At the rMS-RPBEl level, a 2D sheet of PbFI (+2% in-plane uniaxial strain perpendicular to the shortest lattice vector) shows an electron affinity (EA) of 3.90 eV.
According to GW (G0W0@HSE06), monoclinic HgSb2SeSCl2 (space group Cm) has a theoretical minimum direct energy gap of 2.476 eV.
According to MACE-MPA-0 (machine-learned potential), trigonal LiInPb2O6 (space group P-31m) has a single-crystal elastic constant C44 of 42.99 GPa, a VRH Poisson's ratio of 0.306, a polycrystalline P-wave velocity of 4.906 km/s, an aggregate shear-wave velocity VS of 2.595 km/s and a θD^el of 362.5 K.
At the LDA level, hexagonal NbAg2 (space group P6/mmm) (under +3.38% shear between [0001] and [1-100]) shows an electronic density of states near the Fermi level (within about 0.2 eV) of 0.308 states/eV per atom, a mean carrier speed at the Fermi energy of 5.144 10⁵ m/s, a strain energy per atom of 2.547 meV/atom and a shear stress of 1.487 GPa.
According to LDA (VWN), Rb2CaMgBi2 (space group P-4m2) has an electron effective mass m* of 0.08 m_0.
At the PBEsol+DMFT level, cubic WNiCoCu (space group F-43m) (at the lattice parameters of WRhCoCu) shows a max. long-lived d moment (PM state) of 0.629 Bohr magnetons, a largest instantaneous d-shell magnetic moment of 1.550 Bohr magnetons and an effective mass enhancement of 1.665.
At the rVV10 level, C2H5F6N2Bi (space group P21/c) shows an electron effective mass m* of 2.13 m_0.
At the GGA-PBEsol level, monoclinic In2Te (space group Cm) shows a cell volume per atom of 29.5 Å³/atom.
According to LDA, trigonal AlPSnS (space group P3m1) has a wavenumber of the lowest-lying optical phonon at the Brillouin zone centre (negative if imaginary) of 70.77 cm-1.
At the rev-vdW-DF2 level, NbMo2PtSe8 (space group P2/m) shows a theoretical band-gap energy of 0.00 eV.
According to GGA-PBEsol, rhombohedral Ti2V2C3N (space group R-3m) has a cell volume per atom of 9.1 Å³/atom.
At the r²SCAN level, CaZn2O3 (space group I-4m2) (remark: doubtful) shows a lattice parameter c of 13.74 Å.
According to HSE, tetragonal Cs3Ag2Cl3IBr (space group I-4m2) has a cell volume per atom of 39.9 Å³/atom.
At the HSE level, tetragonal Zr5WZn2 (space group I4/mmm) ((110) in-plane biaxial strain of -3%, no out-of-plane cell relaxation) shows a theoretical band-gap energy of 0.00 eV.
According to r²SCAN, trigonal Hf3TiC2S2 (space group P-3m1) (+1.2% equibiaxial strain in (0001)) (remark: doubtful: the average over energy may be far from the value at the Fermi level itself, and can even change the other way) has an electronic density of states near the Fermi level (within about 0.4 eV) of 0.227 states/eV per atom.
According to r2SCANh, Ga2S3 (space group Cm) has a theoretical band-gap energy of 2.60 eV. When Ga2S3 (Cc) is measured, the band gap is 3.2 eV.
According to SevenNet-0 (machine-learned potential), orthorhombic Ti2TaIr (space group Ama2) has a cell volume per atom of 16.2 Å³/atom.
At the PET-OMat-S (machine-learned potential) level, tetragonal Au5Pd (space group P4/mmm) shows a cell volume per atom of 17.5 Å³/atom.
At the LDA level, triclinic C20H14N2O8 (space group P-1) (P = 2 GPa) shows a theoretical minimum direct energy gap of 1.455 eV.
At the optB88-vdW level, Mg4CdHgS6 (space group P2/m) shows a theoretical band-gap energy of 0.84 eV.
According to SevenNet-0 (machine-learned potential), tetragonal TiTaGe (space group I4/mmm) has a wavenumber of the lowest-lying optical phonon at the Brillouin zone centre (negative if imaginary) of 113.3 cm-1.
At the PBEsol+D3 level, zincblende InP (space group F-43m) (under +2.25% shear between [001] and [110]) shows a hole effective mass mh* harmonically averaged over directions of 0.129 m_0, a strain energy per atom of 1.708 meV/atom and a shear stress of 0.955 GPa. When unstrained InP (F-43m) is measured, the hole mass is 0.56 m_e (300 K).
According to GGA-PBEsol, Mn5Si3-type Y5Si3 has a ΔHf of -0.77 eV per atom.
At the AM05 level, cubic CaAlBr6 (space group Fm-3m) shows an electronic density of states near the Fermi level (within about 0.2 eV) of 0.961 states/eV per atom.
According to GGA-PBEsol, orthorhombic Ba3Sr3Zn2CdGe3 (space group Imm2) has a cell volume per atom of 29.9 Å³/atom.
According to r²SCAN, Ca2ZrSnPN3 (space group Pm) has a cell volume per atom of 16.0 Å³/atom.
According to PET-OMat-S (machine-learned potential), orthorhombic Pd2PtAuZn (space group Cmcm) (remark: without LO-TO splitting) has an ω_max(Γ) of 212 cm-1.
At the r2SCAN+D3(BJ) level, monoclinic Ge2H4O2SSe (space group Pc) shows an electron effective mass m* of 0.76 m_0.
According to HSE, cubic TiTaFeCo (space group F-43m) (remark: doubtful) has a theoretical band-gap energy of 0.00 eV.
At the HSE level, monoclinic La4BiAs2Te (space group P2/m) shows a ΔHf of -1.73 eV per atom.
According to LDA, monoclinic ZrSe3 (space group P21/m) has a cell volume per atom of 22.2 Å³/atom. In experiments on it, the volume is 23.74 Å³/atom (diffraction).
According to r2SCAN+D3(BJ), monoclinic C20H12N4S4 (space group C2/c) (P = 1 GPa) (remark: without LO-TO splitting) has an ω_max(Γ) of 3261 cm-1.